Calculated properties

According to r2SCAN, ScAlN2 [No. 160] has a volume of 12.4 Å³ per atom.

When CdSe (P63mc) is measured, the volume is 28.05 Å³/atom (diffraction). At the PBEsol level, CdSe [No. 225] shows a volume of 22.3 Å³ per atom.

According to PBEsol, BaSnF6 [Fm-3m] (+1.6% biaxial strain in the (001) plane) has a volume of 24.1 Å³ per atom.

According to optB88-vdW, RhAg4 [No. 87] has a volume of 17.0 Å³ per atom.

At the r2SCAN level, SnSi3 [P3m1] shows a volume of 23.5 Å³ per atom.

When Ag2CO3 (P21/m) is measured, the volume is 12.57 Å³/atom (diffraction). At the PBEsol level, Ag2CO3 [P21/m] shows a volume of 12.3 Å³ per atom.

At the PET-MAD-S 1.6 (machine-learned potential) level, TaIr2Cu [No. 139] shows a volume of 14.6 Å³ per atom.

At the HSE06 level, Co3IrGeSi3 [No. 146] shows a volume of 11.5 Å³ per atom.

At the PBEsol level, VNi [No. 11] (+0.8% uniaxial strain along [010]) shows a volume of 11.5 Å³ per atom.

According to MACE-MPA-0 (machine-learned potential), Ti2TaPd [No. 123] has a volume of 16.6 Å³ per atom.

According to optPBE-vdW, AlSiTe [No. 12] has a volume of 28.2 Å³ per atom.

At the HISS level, Sr4BiMoH4 [Cmmm] shows a volume of 23.6 Å³ per atom.

According to PBEsol, Ir4Bi3SbP4 [No. 1] has a volume of 19.3 Å³ per atom.

At the r2SCAN level, Sn2TiO4 [No. 135] shows a volume of 15.4 Å³ per atom.

According to rMS-RPBEl, NbTi4Mo [P3m1] has a volume of 16.8 Å³ per atom.

At the PBEsol level, La4O2Te3S [No. 8] shows a volume of 25.9 Å³ per atom.

At the optB86b-vdW level, W2Mo2GeSi7 [No. 99] shows a volume of 13.8 Å³ per atom.

As measured, unstrained CoFe (Pm-3m) has a volume of 11.66 Å³/atom (diffraction). At the r2SCAN level, B2 CoFe [Pm-3m] (-2.4% biaxial strain in the (110) plane) shows a volume of 11.0 Å³ per atom.

At the PBEsol level, TlHfS2Cl [No. 11] (-3% uniaxial strain along [010]) shows a volume of 25.1 Å³ per atom.

According to TM, MgCd3STe3 [No. 160] has a volume of 31.6 Å³ per atom.

At the CHGNet 0.3.0 (machine-learned potential) level, InGaPSb [No. 25] (+3% uniaxial strain along [100]) (remark: doubtful: it relaxed to a cell whose proportions differ from the given one's by over 8%) shows a volume of 27.6 Å³ per atom.

At the PBEsol level, NaTlS [P3m1] shows a volume of 26.5 Å³ per atom.

At the SevenNet-l3i5 (machine-learned potential) level, Mg2ZnCdSn2O8 [Imm2] shows a volume of 12.6 Å³ per atom.

At the r2SCAN level, GaAlNAs [R3m] shows a volume of 16.1 Å³ per atom.

According to PBEsol, Ca4TeSeF4 [No. 65] (+3% biaxial strain in the (001) plane) has a volume of 18.8 Å³ per atom.

According to GFN1-xTB (tight binding), Ga5Al2SbAs6 [No. 160] has a volume of 24.1 Å³ per atom.

At the PBEsol level, RuCuAl2 [No. 67] shows a volume of 13.1 Å³ per atom.

In the lab, Bi2S3 (Pnma) shows a volume of 25.36 Å³/atom (diffraction). At the rSCAN level, Bi2S3 [No. 167] shows a volume of 27.7 Å³ per atom.

Experiment gives AgVO3 (C2/c) a volume of 14.08 Å³/atom (diffraction). At the PBEsol level, AgVO3 [No. 167] shows a volume of 10.3 Å³ per atom.

At the r2SCAN level, BaPd2P2 [No. 123] shows a volume of 20.9 Å³ per atom.

According to GFN1-xTB (tight binding), Al6NP4As [No. 156] has a volume of 20.0 Å³ per atom.

At the PBEsol+D3(BJ) level, Hg3ZnTe4 [R3m] shows a volume of 32.8 Å³ per atom.